Simulation summary

Crystal  Symmetry  Case  Theory  Remark  Result  expt.
orthorhombic SiSe2  Ibam, orthorhombic  +0.75% uniaxial strain along [100]  HSE06+D3  -  cell parameter a 5.928 Å; lattice parameter b 10.38 Å; c-axis length 5.853 Å; crystallographic density D_x 3.431 g cm⁻³; mean nearest-neighbour distance 2.275 Å; shortest Si–X distance (X in the first shell) 2.275 Å  SiSe2 (Ibam): a = 5.998 Å (structure determination, on the paper's own axes); unstrained SiSe2 (Ibam): density = 3.65 g/cm³
orthorhombic PbCdSe2  Amm2, orthorhombic  -  r2SCANh  doubtful: the step to a band edge, which was taken from another method's bands, may not hold here  calculated E_gap 0.18 eV  -
tetragonal Ca2Ag8BiSb  P-4m2, tetragonal  +4.5% shear strain between [100] and [001]  MACE-MPA-0 (machine-learned potential)  -  energy relative to the unstrained structure 3.057 meV/atom; shear stress component 0.989 GPa  -
monoclinic C4H11NO2  P2_1/c, monoclinic  -  rVV10  without LO-TO splitting  top zone-centre optical mode 3376 1/cm  -
tetragonal Zr6TiV3Ag2  I4mm, tetragonal  -  r2SCAN  doubtful  formation enthalpy -0.02 eV per atom  -
trigonal CdGeIn2O5  P3m1, trigonal  -  r2SCAN+rVV10  -  electron effective mass 0.22 mₑ  -
C6H4ClN3  P-1  at 0.5 GPa  r2SCAN+D3(BJ)  -  cell parameter a 6.275 Å; lattice parameter b 6.897 Å; c-axis length 7.863 Å; crystallographic density D_x 1.809 g cm⁻³; mean nearest-neighbour distance 1.219 Å; shortest N–X distance (X in the first shell) 1.314 Å  C6H4ClN3 (P-1): a = 6.376, b = 7.08, c = 7.992 Å (single crystal, 100 K, single-crystal diffraction, on the paper's own axes)
trigonal HgZrF6  P-31c, trigonal  -  SevenNet-l3i5 (machine-learned potential)  -  formation enthalpy -2.86 eV per atom  -
Na2MgZrSeS3  Pm  -  PBEsol  -  formation enthalpy -1.42 eV per atom  -
MoAl5  R-3c  -  r2SCAN  -  formation enthalpy -0.26 eV per atom  -
orthorhombic Cs2ZnSi  Cmcm, orthorhombic  -  PET-OMat-S (machine-learned potential)  -  cell volume per atom 39.4 Å³ per atom  -
monoclinic AgGaOS  P2_1/c, monoclinic  -  LDA  -  electron effective mass 0.28 mₑ  -